formula	space group	case	theory	formation energy [eV per atom]	experiment
HoCuS2	Pnma	-	r2SCAN+rVV10	-1.62	-
tetragonal Ti₂IrH₂	I4/mmm	-	r²SCAN	-0.71	-
Ge2TeSe	P63mc	-	r2SCAN+rVV10	-0.14	-
hexagonal BaMo₃As₃	P6₃/m	-	r2SCAN+rVV10	-0.56	-
hexagonal KBOS	P6̄	-	LDA	-1.72	-
cubic Ba₂InTaO₆	Fm3̄m	-	r2SCAN+rVV10	-3.05	-
orthorhombic BaPbTi₂O₆	Pmm2	-	r²SCAN	-2.97	-
monoclinic Na₂HgTiO₄	P2/c	-	r²SCAN	-2.08	-
hexagonal LaPd₂H₂	P6/mmm	-	r²SCAN	-0.60	-
rhombohedral AuSnSb₈	R3̄m	-	r²SCAN	0.04	-
rutile-type TaO₂	-	-	HSE06	-2.63	-
trigonal Cs₁₄Zr₇AsF₃₉	P3	-	PBE0	-3.45	-
tetragonal Y₂SnSbTe₂	P4̄m2	-	r²SCAN	-1.20	-
LiCoTi2O6	R3	-	r2SCAN+rVV10	-2.69	-
cubic Rb₂WO₄	Fd3̄m	-	r²SCAN	-2.31	-
hexagonal Sc₂H₂S	P6₃/mmc	-	r²SCAN	-1.32	-
FrAlSiO4	F-43m	-	HSE06	-2.81	-
tetragonal KAg₂PS₄	I4̄2m	-	r2SCAN+rVV10	-0.59	-
NaP5	P21/m	-	r2SCAN+rVV10	-0.20	-
MgIn	Pm-3m	-	r²SCAN	-0.10	-
orthorhombic Cs₂O	Pnnm	-	r2SCAN+rVV10	-1.14	Cs2O (R-3m): formation enthalpy = -82.1 kcal/mol (298 K)
HfTiO4	Pca21	-	r²SCAN	-3.55	HfTiO4 (orthorhombic alpha-PbO2 type, disordered, Pbcn): formation enthalpy = -2034 kJ/mol (powder, 298 K, oxide-melt solution calorimetry with tabulated oxide enthalpies)
tetragonal ThAgPO	P4/nmm	-	r²SCAN	-2.07	-
tetragonal ReAgAl	P4/nmm	-	GGA-PBE	-0.15	-
rhombohedral Ag₂GeWO₆	R3	-	r²SCAN	-1.47	-
orthorhombic Tl₂CuI₃	Cmcm	NSP calculation	r2SCAN+rVV10	-0.51	-
LiBaLaCl6	P3	-	r2SCAN+rVV10	-2.73	-
hexagonal La₃TiSb₅	P6₃/mcm	-	r2SCAN+rVV10	-1.19	-
hexagonal NaCaAs	P6̄2m	-	r²SCAN	-1.03	-
tetragonal LiMg₄InSn	P4/mmm	-	GGA-PBEsol	-0.17	-
C14 ZrAl₂	-	-	GGA-PBE	-0.54	formation enthalpy = -169 kJ/mol (give or take 0.023, at 298 K, by solution calorimetry)
SrPd2As2	P4/mmm	-	r2SCAN+rVV10	-0.83	-